Calculated properties

perovskite LuCrO3
functional: HSE
computed band gap: 4.47 eV

Ca2 Nd1 O6 Ru1 (Pc)
functional: r2SCAN+rVV10
remark: 4f levels left out
computed band gap: 1.39 eV

monoclinic NiCo2Se4
functional: r²SCAN
computed band gap: 0.00 eV

Cd2 Mg1 Te3 (Cc)
functional: HSE
computed band gap: 2.08 eV

BaCaTe4 (P4/nbm)
functional: r²SCAN
computed band gap: 0.53 eV

Cd1 Na1 O4 V1 (Cmcm)
functional: r²SCAN
computed band gap: 3.56 eV

quaternary Heusler MnCoRhSn
functional: r²SCAN
computed band gap: 0.00 eV

Ag2 Ge1 Mg1 O4 (Pc)
functional: HSE
computed band gap: 2.16 eV

Hf1 Mo1 N2 (P6_3/mmc)
functional: HSE
computed band gap: 0.00 eV

TiSi2-type RuAl2
functional: HSE
computed band gap: 0.59 eV
measured: band gap 0.3 eV (polycrystal, 95% dense, Arrhenius fit of resistivity above 500 K)

Hg1 Mg4 O5 (C2/m)
functional: HSE
computed band gap: 2.84 eV

K2 Ni1 O2 (I4/mmm)
functional: HSE
computed band gap: 4.00 eV

Na2 Pb3 S4 (C2/m)
functional: HSE
computed band gap: 2.04 eV

Ca2 Mo1 O5 (C2)
functional: HSE
computed band gap: 4.41 eV

Cu1 O24 Sr8 W3 Y4 (P-1)
functional: HSE
computed band gap: 2.69 eV

Rh2 Te3 (R-3c)
functional: HSE
computed band gap: 0.00 eV